Calculated properties

1. Ca$_2$AgGa$_3$Ge$_4$ (P$\bar{4}$m2), Cu substitutional on Ag, dopant: Cu, 16.7%: GGA-PBEsol (remark: doubtful: the cells may differ in a second way, such as a distortion that only some of them made, so their differences needn't come from the stated change) mean density of states in a window of roughly ±0.4 eV centred on E$_F$ 0.278 states/eV per atom
2. Ba$_8$CaSe$_3$Te$_6$ (P31m): MS1 m$_e$* 0.40 m0
3. KCd$_2$Zn$_2$As$_3$ (R$\bar{3}$m): GGA-PBEsol atomic volume 24 Å³/atom
4. ScAg$_2$Zn (P4mm): GGA-PBEsol atomic volume 17 Å³/atom
5. SnSi5C6 (P-4m2), neutral Sn vacancy, 48-atom cell: HSE calculated electronic gap between occupied and empty levels 0.000 eV
6. ordered MgS$_{0.25}$Te$_{0.75}$ (Pmn2$_1$), As substitutional on S, on 1 of 4 sublattice sites: M11 (remark: doubtful) calculated widest band gap in the vicinity of the Fermi level 5.171 eV
7. YCu2Zn (Pnma): DFT-LDA mean density of states in a window of roughly ±0.4 eV centred on E$_F$ 0.511 states/eV per atom
8. PdCuAl$_2$ (P4/mmm): AM05 mean density of states in a window of roughly ±0.4 eV centred on E$_F$ 0.205 states/eV per atom
9. CsIO$_3$ (Pmn2$_1$), N substitutional on O (5-fold site), on 1 of 18 sublattice sites: r²SCAN total spin moment per cell 1 Bohr magnetons, largest local spin magnetic moment μ$_{spin}$ 0.696 Bohr magnetons
10. VRu$_2$Si (P4/mmm): HSE mean density of states in a window of roughly ±0.4 eV centred on E$_F$ 0.303 states/eV per atom, spin polarization near the Fermi level 86.83 %, largest local spin magnetic moment μ$_{spin}$ 1.190 Bohr magnetons
11. Sc6Bi2SbSe3 (C2/m): HSE K$_0$ 76 GPa
12. PbSe$_2$ (I4/mcm), vanadium substitutional on Pb, dopant: V, 25%: PBEsol+U (remark: doubtful: the moment doesn't fit the electron count, so bands are partly filled on this k-mesh) total spin moment per cell 2.539 Bohr magnetons, largest local spin magnetic moment μ$_{spin}$ 2.349 Bohr magnetons
13. GaAl$_4$N$_2$P$_3$ (I$\bar{4}$m2): r²SCAN (remark: doubtful: the gap is so narrow that the bands may be inverted) m$_e$* 0.15 m0
14. Cd2SnSiP4 (I-4), (100) surface, 11.5 Å film: DFT-LDA (remark: doubtful: it includes the strain energy of another functional's geometry) specific surface energy 0.9 J/m2
15. Zr$_6$Sn$_2$Ge (P$\bar{6}$2m): TM atomic volume 22 Å³/atom
16. NiCu3 (C2/m): optB88-vdW+U mean density of states in a window of roughly ±0.4 eV centred on E$_F$ 0.289 states/eV per atom
17. GdNbO$_4$ (C2/c), Re substitutional on Nb, dopant: Re, 25%: GGA-PBEsol calculated widest band gap in the vicinity of the Fermi level 2.141 eV, calculated electronic gap between occupied and empty levels 0.358 eV; vs measured: GdNbO4 (C2/c): optical gap = 4.93 eV (from a fit that allows for excitons, at an unstated temperature, by diffuse reflectance, on a powder)
18. Bi4S5Se (C2/m), (010) surface, 6.1 Å film: HSE VBM depth below vacuum 5.7 eV
19. SrAgBiSe$_3$ (P2$_1$/m), Sn substitutional on Bi, on 1 of 4 sublattice sites: r²SCAN lattice constant a 8.612 Å, cell length b 4.226 Å, c 9.272 Å, avg. dopant–NN distance (6 neighbors) 2.902 Å, change in cell volume per atom -0.775 %
20. SrAu$_2$ZnSn (I$\bar{4}$m2), Cu substitutional on Zn, on 1 of 5 sublattice sites: optB88-vdW (remark: doubtful: it includes the strain energy of another functional's geometry) substitution energy 0.3 eV
21. Mg5Zn3O8 (P3m1): HSE calculated widest band gap in the vicinity of the Fermi level 3.583 eV, calculated electronic gap between occupied and empty levels 3.583 eV
22. cubic perovskite BaNbO$_3$, Ge substitutional on Nb, on 1 of 8 sublattice sites: PBEsol+DMFT maximum long-time d-shell magnetic moment in the paramagnetic phase 0.259 Bohr magnetons, largest instantaneous d-electron local moment 1.502 Bohr magnetons
23. Fe$_4$NiAl$_5$(1 1 0) surface (P4/mmm), film thickness 4.0 Å: BEEF-vdW WF 4.6 eV
24. YRu4P2 (P42/mnm), (001) surface, 7.5 Å film: GGA-PBEsol calculated band gap E$_g$ 0.0 eV
25. ordered Cd$_{0.4}$Zn$_{0.6}$Se$_{0.4}$Te$_{0.6}$(0 1 0) surface (Cm), film thickness 4.3 Å: r²SCAN VBM depth below vacuum 5.7 eV
26. D022 NbAl$_3$(1 0 0) surface, film thickness 9.6 Å: r²SCAN specific surface energy 2.2 J/m2
27. Ga$_7$P$_6$Sb (R3m), neutral Ga monovacancy (site 6 of 7), 42 atoms/cell: PBEsol+D3(BJ) (remark: doubtful: the moment doesn't fit the electron count, so bands are partly filled on this k-mesh) total spin moment per cell 0.691 Bohr magnetons, largest local spin magnetic moment μ$_{spin}$ 0.050 Bohr magnetons
28. LaPtPdIn (R3m), Ag substitutional on In, on 1 of 8 sublattice sites: GGA-PBEsol mean density of states in a window of roughly ±0.4 eV centred on E$_F$ 0.476 states/eV per atom
29. Cs4RhO4 (C2/m), (010) surface, 13.2 Å film: mBEEF (remark: doubtful: it includes the strain energy of another functional's geometry) specific surface energy 0.4 J/m2
30. cubic perovskite BaZrO$_3$, P substitutional on O, dopant: P, 4.17%: GGA-PBEsol lattice constant a 4.218 Å, avg. dopant–NN distance (2 neighbors) 2.429 Å, change in cell volume per atom 2.661 %
31. MoCu (P4/mmm), (110) surface, 3.6 Å film: HISS (remark: doubtful: it includes the strain energy of another functional's geometry) specific surface energy 2.0 J/m2
32. PdCu$_2$In (P4/mmm), neutral Cu monovacancy, 32 atoms/cell: HSEsol mean density of states in a window of roughly ±0.4 eV centred on E$_F$ 0.285 states/eV per atom